trigonal BaZn2Bi2 intermetallic in #164
functional: DFT-LDA
calculated VBM–CBM gap: 0.00 eV

orthorhombic La3NbO7 (lanthanum niobium oxide) in #63, uniaxially strained by +0.8% along [010]
functional: DFT (PBEsol)
mean atomic volume: 14.7 A^3/atom
experiment: unstrained La3NbO7 (Cmcm): volume 15.01 Å³/atom (diffraction)

orthorhombic Ti4CN in #65
functional: DFT (PBEsol)
calculated VBM–CBM gap: 0.00 eV

tetragonal ordered InP0.5Sb0.5 in #115, pressure: 6 GPa
functional: r2SCAN meta-GGA
mean atomic volume: 22.4 A^3/atom